RbSe in Immm was studied in evGW@r²SCAN (remark: doubtful: differences from other cells or methods may come from unequal k-meshes, smearings or other settings), where its calculated band gap equals 4.18 eV.

Within M06-SX, monoclinic In5P2As3 in C2 is found to have a calculated band gap of 0.84 eV. Measurements on In5P2As3 (alloy, F-43m) find a band gap of 0.79 eV (film, 77 K, photoluminescence).

Within DFT-HSE06, tetragonal FrRbNa2OBr2 in I4mm is found to have a calculated band gap of 2.52 eV.

hexagonal ScTiB4 in P6/mmm ((1+1) SL) was studied in PBEsol+DMFT, where its calculated band gap equals 0.00 eV.

Within DFT-HSE06, tetragonal BaCuGa in P4/nmm (in the unit cell of BaPdGa) is found to have a calculated band gap of 0.00 eV.

monoclinic GaBNSb in Cm was studied in BEEF-vdW, where its calculated band gap equals 0.00 eV.

rhombohedral ZnPbF6 in R-3 was studied in DFT-HSE06, where its calculated band gap equals 4.19 eV.

Within HSE06@PBE, rhombohedral K4CdAs2 in R-3m is found to have a calculated band gap of 1.25 eV.

Within SCAN+rVV10, orthorhombic Nb4TeSe in Imma is found to have a calculated band gap of 0.00 eV.

Within DFT-PBEsol, orthorhombic silver aluminate (uniaxial strain ε = +4.5% along [001]) is found to have a calculated band gap of 0.82 eV. As measured, unstrained AgAlO2 (Pna21) has a band gap of 2.95 eV (powder).

Sr2FeNbO6 in Fm-3m was studied in DFT-HSE06 (remark: not the ground state), where its calculated band gap equals 2.67 eV. In the lab, Sr2FeNbO6 (Fm-3m) shows a band gap of 2.06 eV (cubic double perovskite).

Within DFT-HSE06, chalcostibite copper antimony disulfide (under 2 GPa pressure) is found to have a calculated band gap of 1.62 eV. As measured, CuSbS2 (Pnma) at ambient pressure has a band gap of 1.5 eV.

Within GLLB-SC, trigonal NaSrInF6 in P312 (under 5 GPa pressure) is found to have a calculated band gap of 10.19 eV.

tetragonal CsSnBr3 (cesium tin bromide) in I4/mcm was studied in SCAN+rVV10, where its calculated band gap equals 0.73 eV.

Within DFT-HSE06, Rb3BAs2 in C2/c (at 4.5 GPa) is found to have a calculated band gap of 2.37 eV.

orthorhombic Mo2NiRh in Pmm2 was studied in DFT-HSE06, where its calculated band gap equals 0.00 eV.